Simulation summary

We ran HSE06 hybrid DFT on ScAlN2 [P3m1, no. 156] (biaxially strained by +1.5% in the (0001) plane) and found that its calculated band gap is 4.30 eV.
We ran HSE06@PBE on Pb2AsNbO6 [Amm2, no. 38] (keeping the Pb2SbNbO6 lattice) and found that its calculated band gap is 3.53 eV.
We ran DFT (PBEsol) on Sn2HfZrO6 [Fm-3m] and found that its calculated band gap is 1.69 eV.
When GeSi5N8 [Pm, no. 6] (uniaxial strain ∥ [010]: -1.5%) is calculated with DFT (PBE), the calculated band gap is 4.06 eV.
We ran HSE06 hybrid DFT on a nanosheet of GaSe (gallium selenide) (in-plane strain: +4%, biaxial) and found that its calculated band gap is 2.12 eV.
When cubic strontium hafnate [Pm-3m, no. 221] is calculated with HSEsol, the calculated band gap is 5.20 eV. Experimentally, SrHfO3 (Pm-3m) has a band gap of 6.1 eV (cubic perovskite).
We ran PBE0@PBE on MgZn3S2Se2 [P3m1, no. 156] (uniaxial strain ∥ [1-100]: +1%) and found that its calculated band gap is 3.36 eV.
When TiAgCoAl [Pmmm] is calculated with DFT-LDA, the calculated band gap is 0.00 eV.
We ran DFT (PBE) on TaNb3S8 [P2/m, no. 10] (biaxially strained by +1.5% in the (001) plane) and found that its calculated band gap is 0.00 eV.
We ran DFT (PBEsol) on KCeCo2O6 [P4/mmm, no. 123] and found that its calculated band gap is 0.00 eV.
When Ga5AlN6 [P3m1, no. 156] is calculated with vdW-DF-cx, the calculated band gap is 2.15 eV.
We ran DFT (PBEsol) on tetrataenite (FeNi) (biaxially strained by +1% in the (001) plane) and found that its calculated band gap is 0.00 eV.
When ZnSe (zinc selenide) [P6_3mc, no. 186] (keeping the ZnS lattice) is calculated with PBEsol+D3(BJ), the calculated band gap is 1.74 eV. Experimentally, unstrained ZnSe (zincblende, F-43m) has a band gap of 2.67 eV.
We ran HSE06@PBE on B1 barium selenide and found that its calculated band gap is 2.78 eV. Experimentally, BaSe (Fm-3m) has a band gap of 3.42 eV (NaCl type, single crystal, 2 K, indirect, X conduction band to Gamma valence band).
When Ge3Sn [Fm-3m, no. 225] is calculated with DFT-LDA, the calculated band gap is 0.00 eV.
We ran HSE06 hybrid DFT on ReMoO6 [Imma, no. 74] (P = 4.5 GPa) and found that its calculated band gap is 0.00 eV.
We ran DFT-LDA on chalcopyrite zinc germanium arsenide [I-42d, no. 122] (uniaxial strain ∥ [001]: +1.5%) (remark: doubtful: so small a gap may close between the k-points) and found that its calculated band gap is 0.10 eV. Measurements on unstrained ZnGeAs2 (I-42d) find a band gap of 1.15 eV.
When TiO2-II [Pbcn] (-3% biaxial strain in the (010) plane) is calculated with PW91, the calculated band gap is 2.63 eV. In experiments on TiO2 (Pbcn), the optical gap is 3.18 eV (nanostructure, roughly, taken as an indirect gap, at an unstated temperature, by EELS and diffuse reflectance, on a nanocrystalline powder).
We ran r2SCAN meta-GGA on LiAgCl2 [P4/mmm] and found that its calculated band gap is 2.74 eV.
When In4AlBN6 [P3m1, no. 156] is calculated with HSE06@PBE, the calculated band gap is 1.07 eV.
We ran r2SCAN0 on AlTaO4 (aluminum tantalate) [Cmmm, no. 65] and found that its calculated band gap is 4.46 eV.
We ran GW (G₀W₀@LDA) on VFeSb [F-43m, no. 216] (remark: doubtful: the gap is so narrow that the bands may be crossed or inverted) and found that its calculated band gap is 0.11 eV.
When wurtzite CdSe [P63mc] is calculated with HSE06 hybrid DFT, the calculated band gap is 1.24 eV. Measurements on it find a band gap of 1.74 eV (hexagonal).
When MgO (magnesium oxide) (biaxially strained by -2.4% in the (111) plane) is calculated with GW (G₀W₀@PBE), the calculated band gap is 7.28 eV. In the lab, unstrained MgO (Fm-3m) shows a band gap of 7.77 eV.
We ran HSE06@PBE on KAgAl2F8 [Cmmm, no. 65] and found that its calculated band gap is 5.41 eV.
We ran HSE06 hybrid DFT on Ag2Cu2SeTe [P4mm, no. 99] (keeping the Na2Cu2SeTe lattice) and found that its calculated band gap is 0.00 eV.
When monoclinic triiron tetraselenide [C2/m, no. 12] (spin-unpolarized) is calculated with DFT (PBE), the calculated band gap is 0.00 eV. In experiments on Fe3Se4 (C2/m), the band gap is 0 eV (metallic, no gap).
We ran GW (G₀W₀@PBE) on Mg2SiO4 [I4/mmm] and found that its calculated band gap is 5.77 eV. When Mg2SiO4 (forsterite, Pnma) is measured, the band gap is 8.4 eV (single crystal).
We ran HSE06@PBE on In2PI [P-6m2, no. 187] and found that its calculated band gap is 1.09 eV.
When B5N2P3 [Imm2, no. 44] (biaxially strained by +2% in the (010) plane) is calculated with HSE06@PBE, the calculated band gap is 1.57 eV.
We ran DFT (PBE) on BiFeO3 (bismuth ferrite) [R3m, no. 160] and found that its calculated band gap is 0.00 eV.
We ran HSEsol on a nanosheet of MgCl2 (magnesium chloride) and found that its calculated band gap is 7.44 eV.